According to HSE06@PBE, InAlO3 (R3c, #161) (+0.75% biaxial strain in the (0001) plane) has a theoretical min. direct gap of 3.950 eV.
According to PBEsol+D3(BJ), InGaN2 (Pna21) has a theoretical min. direct gap of 0.507 eV. In experiments on In0.5Ga0.5N (alloy, wurtzite, P63mc), the band gap is 1.75 eV (film, 295 K, optical absorption).
According to B3LYP, MgCd3Zn4O8 (Pm, #6) (+2.25% uniaxial strain along [001]) has a theoretical min. direct gap of 2.154 eV.
According to HSE06@PBE, MgZn2SeTe2 (Cm, #8) has a theoretical min. direct gap of 1.761 eV.